Computed values

In experiments on F2Sr (Fm-3m), the volume is 15.54 Å³/atom (diffraction).
Q: What does PBE give for strontiofluorite (F2Sr)?
A: The average volume per atom is 17 Å^3/atom.

Task: estimate the LDA result for an atomically thin sheet of SeTeZr (-2% uniaxial strain in its plane, at right angles to a shortest lattice vector).
Answer: density of states within about 0.2 eV of the Fermi energy 0.309 states/eV per atom, total energy per atom referenced to zero strain 1.807 meV atom⁻¹ and uniaxial stress (tension positive) -0.829 N/m

As measured, BiFeO3 (R3c) has a density of 8.37 g/cm³.
Task: estimate the PBEsol result for cubic perovskite BiFeO3.
Answer: density ρ 9.379 g/cm^3, mean distance to the closest neighbouring atom 2.064 Å, unit cell dimension a 3.812 Å and average distance from the Fe site to its 6 nearest neighbors 1.906 Å

Task: estimate the PET-OMat-S (machine-learned potential) result for Ag2BaO2 [I41/amd] (+0.5% biaxial strain in the (110) plane).
Answer: total energy per atom referenced to zero strain 0.324 meV atom⁻¹ and mean biaxial stress (tension positive) 0.531 GPa

Task: estimate the PBEsol result for CaIn2P2 [P63/mmc] (on the lattice of SrIn2P2) (remark: doubtful).
Answer: electron band mass 0.06 m_0

Q: What does PBE0 give for HgPb2S4Zn [Cm] (on the lattice of Cd2HgZnS4)?
A: The calculated VBM–CBM gap is 1.8 eV.

Q: What does optB88-vdW give for BGaN4Y2 [Pm]?
A: The calculated VBM–CBM gap is 1.8 eV.

Experimentally, RhO2 (P42/mnm) has a formation enthalpy of -245 kJ/mol (extrapolated from measurements at 850 to 1,050 K, at 298 K, from a solid-state electrochemical cell's emf).
Task: estimate the PBEsol result for RhO2 [Fm-3m] (remark: doubtful).
Answer: ΔHf -0.6 eV/atom

Task: estimate the PBE+D3(BJ) result for Cd3In [Immm] (+1.6% uniaxial strain along [100]).
Answer: calculated VBM–CBM gap 0.0 eV

Q: What does PBEsol give for CHf2N [Imma]?
A: The density ρ is 13.50 g/cm^3, the mean distance to the closest neighbouring atom is 2.269 Å, the unit cell dimension a is 6.435 Å, the b-axis lattice constant is 9.102 Å and the c lattice constant is 6.434 Å.

Task: estimate the PBE result for Ge3C [C2/m].
Answer: ΔHf 0.4 eV/atom

As measured, Ag (Fm-3m) at ambient pressure has a volume of 16.87 Å³/atom (diffraction).
Task: estimate the PBEsol result for Ag [Fm-3m] (at 3 GPa).
Answer: average volume per atom 16 Å^3/atom

Q: What does SevenNet-l3i5 (machine-learned potential) give for LaTi2BiO6 [R32] (-0.8% biaxial strain in the (0001) plane)?
A: The average volume per atom is 12 Å^3/atom.

Task: estimate the r2SCAN+rVV10 result for NbPtSe4 [P2/m].
Answer: ΔHf -0.6 eV/atom

Task: estimate the PBEsol result for Ge5Si3 [P3m1] (+1.6% uniaxial strain along [1-100], other dimensions held).
Answer: mean distance to the closest neighbouring atom 2.416 Å, minimum distance from Ge to its nearest neighbors 2.401 Å and longest center-to-vertex distance in the Ge coordination polyhedron 2.481 Å

Task: estimate the PBE result for Co4Pb13Pr7 [P4/m].
Answer: ΔHf -0.3 eV/atom

Q: What does r²SCAN give for CoNi2Pt2Si4 [P3m1] (+1% uniaxial strain along [0001], other dimensions held)?
A: The density of states within about 0.2 eV of the Fermi energy is 0.458 states/eV per atom.

Task: estimate the rVV10 result for CuInS [Pma2].
Answer: ΔHf -0.2 eV/atom

Q: What does SevenNet-l3i5+D3(BJ) (machine-learned potential) give for Y2GeSiO7 [Cm]?
A: The average volume per atom is 14 Å^3/atom.

Q: What does PBE give for BiMnO6Sc2 [R3]?
A: The average volume per atom is 13 Å^3/atom.

Task: estimate the PET-OMat-S (machine-learned potential) result for As3HfSeZr [P4mm] (+3% biaxial strain in the (110) plane).
Answer: total energy per atom referenced to zero strain 24.12 meV atom⁻¹ and mean biaxial stress (tension positive) 6.071 GPa

Q: What does TPSS give for FeNaO6Y2 [R-3]?
A: The highest spin magnetic moment among all atomic sites is 2.331 μB.

Q: What does r²SCAN give for Al2N3Y [P-3m1]?
A: The bulk elastic modulus is 218 GPa.

Task: estimate the PBEsol result for HgMgSe2 [P3m1] (-0.75% uniaxial strain along [1-100]).
Answer: lowest ω_opt(Γ) (< 0 if imaginary) 30.67 cm⁻¹

Task: estimate the PBE result for AlC2GeSc4 [P-6m2].
Answer: average volume per atom 17 Å^3/atom

Task: estimate the PBEsol result for Al6As2P3Sb [C2] (+1.2% shear strain between [010] and [001]).
Answer: mean distance to the closest neighbouring atom 2.418 Å, minimum distance from P to its nearest neighbors 2.382 Å and longest center-to-vertex distance in the P coordination polyhedron 2.417 Å

Q: What does PBEsol give for Ge2LiN3 [Cmc21] (on the lattice of LiSi2N3)?
A: The electron band mass is 0.34 m_0.

Task: estimate the MACE-MPA-0 (machine-learned potential) result for O6Pb2SnTi [P4mm].
Answer: Hill shear modulus 31.40 GPa, VRH Young's modulus 82.77 GPa, second-order elastic constant C11 166.4 GPa, second-order elastic constant C12 84.49 GPa, second-order elastic constant C13 50.44 GPa and second-order elastic constant C33 69.68 GPa

Task: estimate the PBE result for AuSn3 [Pm-3m].
Answer: ΔHf 0.0 eV/atom

In the lab, InGaO3 (P63/mmc) shows a volume of 11.42 Å³/atom (diffraction).
Task: estimate the PET-OMat-S (machine-learned potential) result for InGaO3 [C2/m].
Answer: average volume per atom 12 Å^3/atom

Task: estimate the MACE-MPA-0 (machine-learned potential) result for O2Si [C2/c] (-1.6% biaxial strain in the (010) plane).
Answer: total energy per atom referenced to zero strain 2.116 meV atom⁻¹ and mean biaxial stress (tension positive) -1.354 GPa

Q: What does MACE-MPA-0 (machine-learned potential) give for CdNaSb [Pnma] (+0.8% biaxial strain in the (001) plane)?
A: The average volume per atom is 28 Å^3/atom.